First-principles data

Formula & Space group & Case & Theory & Remark & Result & observed \\
\hline
TiO2-II & Pbcn & - & DD-r2SCANH & - & calculated largest eigenvalue gap in the neighborhood of the Fermi level 4.347 eV; calculated energy gap between occupied and unoccupied states 4.347 eV & TiO2 (Pbcn): band gap 3.18 eV (powder, nanostructure, valence-loss EELS and UV-VIS diffuse reflectance) \\
Zr4PtGa & I422 & (100) surface, 13.3 Å film & rev-vdW-DF2 & - & vacuum work function 3.5 eV & - \\
Pd12NiSn3 & P4/mmm, No. 123 & neutral vacant Pd site (site 1 of 5), 32-atom host supercell, chemical potentials taken from the elemental phases & PBEsol & - & E_f 1.3 eV & - \\
ZrTe2 & P63mc, No. 186 & two-dimensional crystal, layer count 1 & rev-vdW-DF2 & - & density of states within about 0.2 eV of the Fermi energy 0.338 states/eV per atom & - \\
AgAl & P63/m & - & AM05 & doubtful & density of states within about 0.4 eV of the Fermi energy 0.194 states/eV per atom & - \\
Y2ScZn & P4mm, No. 99 & Y-site Zr (next to 1 Sc, 8 Y and 4 Zn), site fraction 1/16 & PBEsol & - & density of states within about 0.4 eV of the Fermi energy 1.242 states/eV per atom & - \\
Cd5Zn3Se8 & Cm, No. 8 & - & HSE06 & - & calculated largest eigenvalue gap in the neighborhood of the Fermi level 1.683 eV; calculated energy gap between occupied and unoccupied states 1.683 eV & - \\
TiPdP & - & (001)-oriented film, with a thickness of about 11 Å, orientation given in the ordered crystal's own axes & WC & - & vacuum work function 3.7 eV & - \\
Hf2Ta3Sb4 & Cm & - & r²SCAN & - & average volume per atom 22 A^3/atom & - \\
rhombohedral Mn5Al8 & - & Mn-site Mo (next to 7 Al and 5 Mn), site fraction 1/10 & MGGAC & - & density of states within about 0.4 eV of the Fermi energy 0.460 states/eV per atom; spin polarization around the Fermi energy -22.04 %; net spin magnetization integrated over the cell 27.89 μB; maximum local spin moment 3.408 μB & - \\
HfTe & P-6m2 & (11-20) surface, 9.2 Å film & HSEsol & - & density of states within about 0.2 eV of the Fermi energy 0.390 states/eV per atom & - \\
La5NiTe2 & Pbam, No. 55 & - & r²SCAN & - & average volume per atom 31 A^3/atom & - \\
CuCd2InS4(100) surface & I-42m, No. 121 & 14.1 Å thick layer & r²SCAN & - & nearest-neighbor distance averaged over all atoms 2.393 Å; geometric slab thickness excluding atomic radii 14.20 Å; shortest interatomic distance d_min 2.136 Å & - \\
BaGaSnH & P3m1 & As substituting for Sn, 1 in 9 & r2SCAN+rVV10 & - & calculated largest eigenvalue gap in the neighborhood of the Fermi level 0.243 eV; calculated energy gap between occupied and unoccupied states 0.000 eV & - \\
MoNiCu & P-6m2, No. 187 & neutral Mo on the Ni site, 36-atom host supercell, chemical potentials taken from the elemental phases & MACE-MPA-0 (machine-learned potential) & - & E_f 1.1 eV & - \\
RuPt6Pd & P4/mmm, No. 123 & Pd-site Cu, site fraction 1/4 & r²SCAN & - & density of states within about 0.4 eV of the Fermi energy 1.335 states/eV per atom & - \\
WMo4S10 & Cm, No. 8 & - & r2SCAN+D3(BJ) & - & length of lattice vector a 15.34 Å; length of lattice vector b 3.171 Å; c-axis lattice parameter 11.03 Å; density 5.502 g/cm3; nearest-neighbor distance averaged over all atoms 2.399 Å; β angle of the conventional unit cell 92.72 degrees & - \\
ZrHgS2 & C2/c & (100) surface, 12.4 Å film & r²SCAN & doubtful & surface energy σ 0.4 J/m^2 & - \\
Zr3TaN2(100) surface & Cmcm, No. 63 & 11.4 Å thick layer & r2SCAN+D3(BJ)-ATM & - & surface energy σ 2.6 J/m^2 & - \\
Fr2MoOCl5(100) surface & I4mm, No. 107 & 14.5 Å thick layer & HSEsol & - & magnetic moment 0.1 μB per atom & - \\
FeAlO4 & I41md, No. 109 & neutral vacant Al site, supercell size: 36 atoms & PBEsol+DMFT & not the ground state & largest persistent d-electron local moment in the paramagnet 2.811 μB; largest instantaneous d-shell magnetic moment 3.086 μB & - \\
NbWCo4 & P-3m1, No. 164 & Nb-site Zr, site fraction 1/6 & HISS & - & density of states within about 0.4 eV of the Fermi energy 0.709 states/eV per atom & - \\
tetragonal Heusler Rh2CoSb(100) surface & - & 7.9 Å thick layer & LDA & - & density of states within about 0.2 eV of the Fermi energy 1.540 states/eV per atom; spin polarization around the Fermi energy -49.44 %; maximum local spin moment 1.817 μB & - \\
PbMn2I6 & C2/m & - & rVV10 & - & lowest Γ-point phonon frequency excluding acoustic modes (imaginary reported as negative) 25.47 cm^-1 & - \\
PtAg(10-11) surface & P-3m1, No. 164 & 9.3 Å thick layer & PBEsol & - & density of states within about 0.2 eV of the Fermi energy 0.830 states/eV per atom & - \\
PtGaSi & P4/nmm & - & r²SCAN & - & density of states within about 0.2 eV of the Fermi energy 0.348 states/eV per atom & - \\
W5As4 & I4/m, No. 87 & - & r²SCAN & - & length of lattice vector a 9.619 Å; c-axis lattice parameter 3.293 Å; density 13.29 g/cm3; nearest-neighbor distance averaged over all atoms 2.525 Å; shortest interatomic distance d_min 2.491 Å & - \\
L12 CrPt3 & Pm-3m, No. 221 & Cr-site Pd, site fraction 1/8 & HSE06 & - & density of states within about 0.4 eV of the Fermi energy 0.840 states/eV per atom; spin polarization around the Fermi energy 21.30 %; net spin magnetization integrated over the cell 25.28 μB; maximum local spin moment 3.516 μB & - \\
Hf2InB2 & Cmmm, No. 65 & - & MS0 & - & density of states within about 0.2 eV of the Fermi energy 0.289 states/eV per atom & - \\
Zr2Pt2Ga(100) surface & C2/c, No. 15 & 8.8 Å thick layer & LDA & - & vacuum work function 3.7 eV & - \\
Sr2Au2Al & Fdd2 & - & SevenNet-0 (machine-learned potential) & without LO-TO splitting & highest phonon wavenumber at q = 0 (without LO–TO splitting) 245 cm^-1 & - \\
InAl3P2As2 & Cm, No. 8 & - & HSE06 & - & calculated electronic band gap 2.1 eV & - \\